Within DFT-r2SCAN, Y7Ga16Pb [P6/mmm] is found to have a ΔHf of -0.64 eV/atom. Ti7S6 [No. 194] was studied in r²SCAN+D4, where its ΔHf equals -1.35 eV/atom. Within DFT-HSE06, HfPb3O8 [No. 3] is found to have a ΔHf of -1.45 eV/atom. Within DFT-r2SCAN, CaRu2O6 [P-31m] is found to have a ΔHf of -1.66 eV/atom. HfInCuS4 [No. 74] was studied in r²SCAN+rVV10, where its ΔHf equals -1.12 eV/atom. GdZn2RuN16H32Cl8 [P2/m] was studied in r²SCAN+rVV10, where its ΔHf equals -0.48 eV/atom. Within r²SCAN+rVV10, Bi3Zr5S [No. 193] is found to have a ΔHf of -0.81 eV/atom. Within DFT-r2SCAN, Ga20Zn4Nb8H [No. 25] (nonmagnetic calculation) is found to have a ΔHf of -0.31 eV/atom. Sn4In2Fe6Sc [No. 191] was studied in DFT-r2SCAN, where its ΔHf equals -0.08 eV/atom. corundum-type Ti2O3 [R-3c] was studied in DFT-HSE06, where its ΔHf equals -3.06 eV/atom. In experiments on it, the formation enthalpy is -1518 kJ/mol (298 K). Cs2HfW3O12 [P4332] was studied in DFT-r2SCAN, where its ΔHf equals -2.65 eV/atom. Pt7Cu6AgCa2O24 [No. 2] was studied in r²SCAN+U, where its ΔHf equals -0.97 eV/atom. In2Se3 [No. 70] was studied in r²SCAN+rVV10, where its ΔHf equals -0.65 eV/atom. In the lab, In2Se3 (R3m) shows a formation enthalpy of -275.8 kJ/mol, or -0.5717 eV/atom (recommended value from an assessment of experiments). Within DFT-r2SCAN, CdMgCa3O5 [No. 107] is found to have a ΔHf of -2.71 eV/atom. YNbN2 [Pnma] was studied in DFT-r2SCAN, where its ΔHf equals -1.61 eV/atom. Zn6Pd48As [No. 25] was studied in DFT-r2SCAN, where its ΔHf equals -0.15 eV/atom. Within DFT-r2SCAN, Ir23Ge3O3 [No. 2] is found to have a ΔHf of -0.22 eV/atom. WAg8Sb7Te16 [No. 166] was studied in DFT-r2SCAN, where its ΔHf equals -0.05 eV/atom. KBaScWO6 [F-43m] was studied in DFT-r2SCAN, where its ΔHf equals -3.01 eV/atom. Within DFT-PBEsol, ZnCuNi6N2 [No. 221] is found to have a ΔHf of -0.14 eV/atom. Within r²SCAN+rVV10, Ga2InS4 [No. 1] is found to have a ΔHf of -0.76 eV/atom. Within r²SCAN+rVV10, Cs2MnSe2 [Pccm] is found to have a ΔHf of -1.25 eV/atom. Within HSE06+D3, AlYTe3 [No. 36] is found to have a ΔHf of -1.05 eV/atom. Sc16Zn7BaO32 [No. 215] was studied in r²SCANh, where its ΔHf equals -3.26 eV/atom. ZrBaNaSbO6 [No. 129] was studied in HSEsol, where its ΔHf equals -2.61 eV/atom. Within DFT-HSE06, YMn11Ge11O36B [No. 1] is found to have a ΔHf of -1.95 eV/atom. Within DFT-r2SCAN, RhCu6La7O21 [No. 148] is found to have a ΔHf of -2.28 eV/atom. Within DFT-r2SCAN, ordered Sc0.25In0.25Ga0.5N [No. 7] is found to have a ΔHf of -0.79 eV/atom. Bi2Si3O9 [No. 176] was studied in DFT-r2SCAN, where its ΔHf equals -2.45 eV/atom. Within DFT-r2SCAN, Zr2Tl2O7 [No. 227] is found to have a ΔHf of -2.20 eV/atom. Within DFT-r2SCAN, GdIn6GaSe20 [P21] is found to have a ΔHf of -0.56 eV/atom. TiIn4O4 [No. 82] was studied in r²SCAN+rVV10, where its ΔHf equals -1.60 eV/atom.